DFT results

| crystal | symmetry | system | theory | remark | result | expt. |
|---|---|---|---|---|---|---|
| InAlSbAs | P3m1 | - | PET-OMAD-S (machine-learned potential) | - | volume 28.5 Å³ per atom | - |
| HfSi7C8 | P3m1, no. 156 | - | GLLB-SC | - | calculated band gap 1.89 eV | - |
| Mo4HfZrN6 | P-3m1, no. 164 | - | PBEsol | - | density 9.823 g/cm³; mean distance to the nearest neighbour 2.181 Å; lattice constant a 2.892 Å; lattice constant c 17.22 Å; mean distance from the Hf site to its 6 nearest neighbours 2.254 Å | - |
| TaNO | C2/m | - | PBEsol | - | calculated smallest direct gap 2.489 eV | smallest direct gap 2.59 eV (powder, optical) |
| InAlO3 | R32, no. 155 | - | SevenNet-0 (machine-learned potential) | - | lowest optical phonon at the zone centre (negative if imaginary) 140.0 cm⁻¹ | - |
| NiCoSi4 | P4/mmm, no. 123 | biaxially strained by -1% in the (001) plane | PBEsol | - | volume 12.5 Å³ per atom | - |
| ScSb3Se2Te4 | R3m, no. 160 | - | PBE+D3(BJ) | doubtful: the gap is so narrow that the bands may be inverted | hole mass (harmonic mean over directions) 0.178 m_e | - |
| PdCo3Si4 | R3, no. 146 | +1.5% strain along the [0001] axis, no transverse cell relaxation | GFN1-xTB (tight binding) | - | energy relative to the unstrained cell 1.851 meV/atom; uniaxial stress, positive in tension 2.945 GPa | - |
| ZrS2 | P63/mmc | - | PBE+D3(BJ) | - | volume 21.6 Å³ per atom | - |
| Y3Si2Br | P-3m1, no. 164 | constrained to the Y3Si2I lattice | PBE | - | density of states within about 0.2 eV of the Fermi level 0.318 states/eV per atom | - |
| wurtzite LiBr | P63mc | -1.5% uniaxial strain along [1-100] | PBEsol | - | lowest optical phonon at the zone centre (negative if imaginary) 38.72 cm⁻¹; mean electronic relative permittivity 2.850; long-wavelength refractive index (mean over directions) 1.688 | unstrained LiBr (Fm-3m): electronic permittivity 3.2 (square of refractive index); unstrained LiBr (NaCl type, Fm-3m): refractive index 1.784 (at 589 nm, 291 K) |
| GdScO3 | P3m1 | - | HSEsol | - | calculated band gap 5.45 eV | - |
| PdAgLi2 | Fm-3m, no. 225 | - | r²SCAN | doubtful | mean Fermi velocity 9.501 10⁵ m/s | - |
| GaIn3N4 | Pm, no. 6 | +1.6% strain along the [010] axis, no transverse cell relaxation | LDA | - | calculated band gap 0.15 eV | - |
| TiPtSTe3 | - | sheet, -1.5% biaxial strain in its plane | PBE | doubtful | work function 4.37 eV | - |
| InScYN3 | P-3m1, no. 164 | - | PBE | - | lattice constant a 3.343 Å; lattice constant c 16.24 Å; density 6.142 g/cm³; mean distance to the nearest neighbour 2.341 Å; shortest distance from N to its first shell of neighbours 2.285 Å; longest distance from N to its first shell of neighbours 2.409 Å | - |
| CrPbO3 | Pm-3m, no. 221 | - | PBEsol | not the ground state | density of states within about 0.2 eV of the Fermi level 0.587 states/eV per atom; spin polarisation near the Fermi level 99.02 %; largest spin moment on one atom 1.942 μB | ordered moment 2.2 μB (cubic perovskite, powder, for Cr, neutron diffraction) |
| Sn3Ge4Se4Te3 | R3m, no. 160 | - | rev-vdW-DF2 | doubtful: the gap is so narrow that the bands may be inverted | electron effective mass 0.13 electron masses | - |
| VTaO4 | P-42_1m, no. 113 | - | MACE-MPA-0 (machine-learned potential) | - | elastic constant C44 84.08 GPa; Poisson's ratio (Hill average) 0.303; longitudinal speed of sound in a polycrystal 6.700 km/s; transverse speed of sound in a polycrystal 3.563 km/s; elastic Debye temperature 524.6 K | - |
| Pt3GeSe4 | - | freestanding sheet | GLLB-SC | - | calculated band gap 0.49 eV | - |
| As4SeS | Pc, no. 7 | at 1 GPa | rev-vdW-DF2 | - | density of states within about 0.4 eV of the Fermi level 0.371 states/eV per atom | - |
| GeSb2S4 | R3m, no. 160 | biaxially strained by +0.75% in the (0001) plane | rev-vdW-DF2 | - | volume 23.3 Å³ per atom | - |
| Ge5C7 | P3m1, no. 156 | - | PET-OMAD-S (machine-learned potential) | - | elastic constant C11 301.8 GPa; elastic constant C12 108.3 GPa; elastic constant C13 8.69 GPa; elastic constant C33 150.7 GPa; elastic constant C44 -57.85 GPa | - |
| RuVO4 | Cmmm, no. 65 | uniaxial strain ε = +2.4% along [001] | LDA | - | density of states at the Fermi level 0.734 states/eV per atom | - |
| TiN | - | - | GFN1-xTB (tight binding) | - | shear modulus (Hill average) 103.6 GPa; Young's modulus (Hill average) 271.4 GPa; elastic constant C11 376.9 GPa; elastic constant C12 167.8 GPa; elastic constant C44 103.0 GPa; Poisson's ratio (Hill average) 0.309 | shear modulus 173 GPa (Brillouin scattering), Young's modulus 450 GPa (298 K), C11 625 GPa (cubic), C12 171 GPa (cubic), C44 163 GPa (cubic), Poisson's ratio 0.19 (polycrystal, 298 K) |
| MgPbSeTe | P3m1, no. 156 | - | PW91 | - | hole mass (harmonic mean over directions) 0.501 m_e | - |
| VTi3Si4 | Pmmm | - | r²SCAN+D3(BJ) | - | density of states within about 0.2 eV of the Fermi level 0.576 states/eV per atom | - |
| PbZnHf4C2 | P-6m2, no. 187 | - | PBE | - | volume 17.4 Å³ per atom | - |
| Zn6Co11B6 | Pmmm, no. 47 | - | PBE | - | formation energy -0.18 eV per atom | - |
| CuNiV | Imm2, no. 44 | uniaxial strain ε = -3% along [001] | PBEsol | - | longest distance from Ni to its first shell of neighbours 2.547 Å; mean transverse strain 0.832 % | - |
| Ag3LiNi2H4 | Amm2, no. 38 | - | PBE | - | volume 10.4 Å³ per atom | - |
| InSbSeTe2 | R3m, no. 160 | - | HSE06 | doubtful: the step to a band edge, which was taken from another method's bands, may not hold here | calculated band gap 0.27 eV | - |